Calculated properties

Within PET-OMAD-S (machine-learned potential), copper aluminum telluride (CuAlTe2) (space group No. 122) (remark: without LO-TO splitting) is found to have a maximum zone-center phonon frequency (no LO-TO splitting) of 311 cm-1.
Ge3Si (space group P-4m2) (+3% biaxial strain in the (001) plane) was studied in GFN1-xTB (tight binding), where its atomic volume equals 24.4 Å3/atom.
cadmium lead selenide (CdPbSe2) (space group No. 115) was studied in PET-MAD-S 1.6 (machine-learned potential) (remark: without LO-TO splitting), where its maximum zone-center phonon frequency (no LO-TO splitting) equals 155 cm-1.
Within DFT-PBEsol, zinc-blende SnC (space group No. 216) is found to have a unit-cell parameter a of 5.034 Å, a D_calc of 6.806 g/cm³, an average nearest-neighbour interatomic distance of 2.180 Å and a mean bond length at the Sn site for 4-fold coordination of 2.180 Å.
rock-salt CaTe (space group No. 225) (biaxially strained by +2% in the (001) plane, cell otherwise fixed) was studied in HSE06@PBE, where its computed VBM–CBM gap equals 2.44 eV. When unstrained CaTe (Fm-3m) is measured, the optical gap is 4.1 eV.
Within PET-OMAD-S (machine-learned potential), YScIn2N4 (space group R-3m) is found to have an enthalpy of formation of -0.89 eV/atom.
InBNAs (space group No. 160) was studied in DFT-r2SCAN, where its enthalpy of formation equals -0.08 eV/atom.
hexagonal HfB2 was studied in DFT-PBEsol, where its unit-cell parameter a equals 3.126 Å, its cell parameter along the c axis equals 3.451 Å, its D_calc equals 11.38 g/cm³, its average nearest-neighbour interatomic distance equals 2.035 Å and its mean bond length at the Hf site for 12-fold coordination equals 2.497 Å. In experiments on it, a = 3.142, c = 3.476 Å (hexagonal) and the density is 11.01 g/cm³.
Within DFT-PBE, YAu intermetallic (space group No. 221) (in the YCu lattice) is found to have a computed VBM–CBM gap of 0.00 eV.
Within DFT-PBEsol, rock-salt SrS (space group No. 225) (+2.4% uniaxial strain parallel to [111]) is found to have a hole effective mass m_h* harmonically averaged over directions of 0.512 mₑ, a strain-induced change in total energy of 3.178 meV per atom and a uniaxial stress σ (positive in tension) of 1.675 GPa.
scandium yttrium aluminum nitride (ScYAlN3) (space group No. 156) was studied in PET-MAD-S 1.6 (machine-learned potential), where its atomic volume equals 11.4 Å3/atom.
Within GLLB-SC, B1 LiF is found to have a computed VBM–CBM gap of 15.00 eV. Measurements on it find a band gap of 13.6 eV (direct).
ordered Sc0.5Ga0.5N (space group No. 156) was studied in DFT-HSE06, where its computed VBM–CBM gap equals 3.61 eV.
PtRu2 intermetallic (space group No. 164) was studied in DFT-PBEsol, where its e-ph resistivity at 300 K (I ∥ ab) equals 7.877 μΩ-cm, its ρ_c (phonon-limited, 300 K) equals 15.39 μΩ-cm, its e-ph coupling constant equals 0.510 and its electronic mean free path ℓ at 300 K equals 5.769 nm.
rock-salt HfN (at p = 5 GPa) was studied in DFT-PBEsol, where its unit-cell parameter a equals 4.476 Å, its D_calc equals 14.26 g/cm³, its average nearest-neighbour interatomic distance equals 2.238 Å, its smallest first-neighbour distance of nitrogen equals 2.238 Å, its distance from N to its farthest first-shell neighbor equals 2.238 Å and its ΔV/V equals -1.682 %. When HfN (Fm-3m) at ambient pressure is measured, a = 4.52 Å (experimental value quoted from Structure Reports). When HfN (cubic, Fm-3m) at ambient pressure is measured, the density is 13.84 g/cm³ (theoretical).
ordered Hg0.5Zn0.5S (space group No. 160) was studied in DFT (LDA), where its enthalpy of formation equals -0.53 eV/atom.